CaCo4P3 (P4/mmm) by DFT (r2SCAN) → atomic volume 12.8 Å3/atom
LiBe2FeO4 (I212121) by r2SCAN+U → atomic volume 9.0 Å3/atom
AlTa₂ (#65) by DFT (PBE) → atomic volume 17.2 Å3/atom
BaCr₂Sb₂ (#139) by r2SCAN+rVV10 → atomic volume 26.6 Å3/atom
TeO3 (R-3c) by r2SCANh → atomic volume 11.4 Å3/atom [measured: volume = 11.27 Å³/atom (diffraction)]
nickel dithiocyanate (#12) by r2SCAN+rVV10 → atomic volume 15.6 Å3/atom [measured: volume = 15.96 Å³/atom (2 K, diffraction)]
NbS2Br2 (C2/m) by DFT (r2SCAN) → atomic volume 25.9 Å3/atom
tungsten(III) fluoride (#12) by r2SCAN+U+rVV10 → atomic volume 13.5 Å3/atom
BeP₂Si₂ (#141) by DFT (r2SCAN) → atomic volume 17.4 Å3/atom
Au₂BiGa₂ (#164) by DFT (r2SCAN) → atomic volume 22.1 Å3/atom
F₂FeHO (#141) by r2SCAN+U → atomic volume 14.4 Å3/atom
Mg2BeAs2 (I-42d) by r2SCAN+rVV10 → atomic volume 20.4 Å3/atom
LaPt₃ (#221) by DFT (r2SCAN) → atomic volume 18.7 Å3/atom [measured: volume = 16.91 Å³/atom (diffraction)]
Ir₂O₉Sr₃ (#5) by r2SCAN+rVV10 → atomic volume 12.5 Å3/atom
SbSmTe (#139) by DFT (r2SCAN) → atomic volume 29.5 Å3/atom
Cl₆In₃Y (#4) by r2SCAN+rVV10 → atomic volume 29.6 Å3/atom